Simulation summary

Formula & Symmetry & Case & Functional & Remark & Result & lab value \\
\hline
Mg₃BN₃ & P4/mmm & - & PBEsol+SOC & - & computed minimum direct band gap 0.393 eV & - \\
TiNbMoAl & P4mm & - & GGA-PBEsol & - & c13 118.6 GPa; c33 221.4 GPa; c44 78.74 GPa; ν (Hill average) 0.300; speed of sound (longitudinal, polycrystalline) 6.222 km/s; transverse sound velocity v_t of the polycrystalline aggregate 3.327 km/s & - \\
GaAl2PAs2 & I-4m2 & - & LDA & doubtful & m_e* 0.34 mₑ & - \\
Sc₂O & P3̄m1 & - & MS-PBEl & - & cell volume per atom 16.0 Å³ per atom & - \\
ZnSiO₃ & R3c & - & HISS & - & cell volume per atom 8.2 Å³ per atom & ZnSiO3 (C2/c): volume = 11.05 Å³/atom (diffraction) \\
CsK₂Na₂H₅ & C2/m & - & r²SCAN & - & hole conductivity effective mass (directional harmonic mean) 1.587 mₑ; highest Γ-point phonon frequency of the simulation cell 801.9 cm^-1; mixing energy relative to CsK₄H₅ and CsNa₄H₅ in the C2/m structure 25.06 meV per atom & - \\
PtNiCu₂ & P4/mmm & - & EAM (force field) & - & cell volume per atom 11.7 Å³ per atom & - \\
PbZn₃Se₂Te₂ & Amm2 & - & r²SCAN & - & density 6.013 g/cc; mean NN distance 2.571 Å; lattice constant a 4.199 Å; unit-cell edge length b 9.627 Å; length of lattice vector c 11.15 Å; Zn-site bond length averaged over the 4 nearest neighbours 2.606 Å & - \\
Au3GaBi2 & I4/mmm & - & HSE06 & - & computed band gap 0.00 eV & - \\
Cs₂NiF₆ & Fm3̄m & - & HSE06 & - & computed minimum direct band gap 4.517 eV & - \\
ZnSi & R3̄m & - & LDA & - & density of states within about 0.2 eV of the Fermi energy 0.368 states/eV per atom & - \\
Ta₂Nb₂MoP₅ & P6̄m2 & - & GGA-PBEsol & - & c33 441.8 GPa; c44 202.7 GPa; ν (Hill average) 0.240; speed of sound (longitudinal, polycrystalline) 6.704 km/s; transverse sound velocity v_t of the polycrystalline aggregate 3.923 km/s; Θ_D (elastic) 522.4 K & - \\
LiAg₂Si & Fm3̄m & - & WC & - & ΔH_f -0.18 eV/atom & - \\
MgPbSn₂Te₄ & P2/m & biaxially strained by +1.5% in the (001) plane & HSE06 & - & computed band gap 0.24 eV & - \\
TaSe2 & P63/mmc & - & r²SCAN & - & density of states within about 0.2 eV of the Fermi energy 0.559 states/eV per atom; orientationally averaged unscreened plasma frequency 4.028 eV; ab-plane unscreened plasma frequency 4.854 eV; c-axis Drude plasma frequency 1.247 eV; (ρλ)_avg over directions 16.71 10⁻¹⁶ Ω m²; ρλ perpendicular to the c-axis 11.69 10⁻¹⁶ Ω m² & plasma energy = 0.746 eV (single crystal, along c, polarised reflectivity), plasma energy = 0.746 eV (along c, from the spectral weight below 2,000 cm⁻¹, by infrared reflectivity, on a single crystal) \\
GeSSe & I2₁2₁2₁ & - & HSE06 & doubtful & hole conductivity effective mass (directional harmonic mean) 0.595 mₑ & - \\
AgCuSn & I4mm & - & LDA & doubtful & Fermi-surface average of v_F 10.73 10⁵ m/s & - \\
ilmenite-type MgGeO₃ & - & biaxially strained by +3% in the (101̄0) plane & r²SCAN & - & E(ε) − E(0) 18.47 meV per atom; mean in-plane stress (negative in compression) 9.695 GPa & - \\
Nb₆IrPt & Pm3̄ & - & HSE06 & - & computed band gap 0.00 eV & - \\
TiZn₂ & P6̄2m & - & GGA-PBEsol & - & min. optical phonon freq. at Γ (imag. as negative) 107.4 cm^-1 & - \\
CsF₂ & I4/mmm & - & r²SCAN & - & cell volume per atom 21.2 Å³ per atom & - \\
CaRhZn & Imma & - & LDA & - & ΔH_f -0.52 eV/atom & - \\
Zr₂Se & P6₃/mmc & biaxially strained by +1% in the (112̄0) plane & GGA-PBEsol & - & min. optical phonon freq. at Γ (imag. as negative) 77.24 cm^-1 & - \\
InAl₅Sb₆ & C222 & - & GGA-PBEsol & - & transverse sound velocity v_t of the polycrystalline aggregate 2.457 km/s; Θ_D (elastic) 261.8 K & - \\